Computed values

Experimentally, SiO2 (amorphous, fused silica) has a band gap of 9.0 eV (298 K). DFT-PBE gives α-cristobalite SiO₂ a calculated energy gap of 5.6 eV. DFT (LDA) predicts that SnGeSi₂O₈ (C2, monoclinic) has a calculated energy gap of 3.6 eV. PBE0@PBE gives zinc tin sulfide (ZnSnS₃) (R3c, rhombohedral) a calculated energy gap of 1.7 eV. As measured, Ge0.8Si0.2 (alloy, Fd-3m) has a band gap of 0.86 eV (single crystal). GLLB-SC gives Ge₄Si (C2/m, monoclinic) a calculated energy gap of 0.6 eV. DFT-HSE06 gives a (11-20)-oriented surface of lithium scandium telluride (LiScTe₂) (R3m, rhombohedral) (9.2 Å thin film) a calculated energy gap of 1.5 eV. When bulk C (diamond, Fd-3m) is measured, the band gap is 5.47 eV. MS2 gives the C (111) surface (Fd-3m, cubic) (10.3 Å film with H-terminated surfaces) a calculated energy gap of 3.2 eV. DFT (LDA) predicts that the (111) surface of Ir2P (Fm-3m) (9.7 Å film) has a calculated energy gap of 0.0 eV. In the lab, bulk CdS (β, zincblende, F-43m) shows a band gap of 2.5 eV. DFT-PBE gives the zinc-blende CdS (110) surface (F-43m, cubic) (12.6 Å thin film) a calculated energy gap of 1.5 eV. DFT-HSE06 gives the (11-20) surface of Al2PSb (R3m) (4.1 Å film) a calculated energy gap of 2.5 eV. PBE+D3(BJ) gives a (11-20)-oriented surface of Ag-Al compound AgAl (P-6m2, hexagonal) (8.9 Å thin film) a calculated energy gap of 0.0 eV. DFT-r2SCAN gives a (001)-oriented surface of zirconium titanium silicide (ZrTiSi₄) (C2/m, monoclinic) (7.2 Å thin film) a calculated energy gap of 0.0 eV. DFT-r2SCAN predicts that the vacancy-ordered double perovskite PdRb₂Cl₆ (111) surface (5.7 Å thin film) has a calculated energy gap of 1.8 eV. In experiments on InTe (tetragonal TlSe-type, I4/mcm), the band gap is 0.4 eV (77 K, scanning tunnelling spectroscopy). DFT-PBE gives InTe (C2/m) (remark: doubtful: so small a gap may close between the k-points) a calculated energy gap of 0.0 eV. LDA (VWN) predicts that the Cu3Au-type Pt₃V (111) surface (6.8 Å thin film) has a calculated energy gap of 0.0 eV. HSE06@PBE predicts that the AlBN₂ (010) surface (Cm, monoclinic) (4.1 Å thin film) has a calculated energy gap of 2.6 eV. AM05 predicts that the Cd₅S₄Se (11-20) surface (R3m, rhombohedral) (8.3 Å thin film) has a calculated energy gap of 1.8 eV.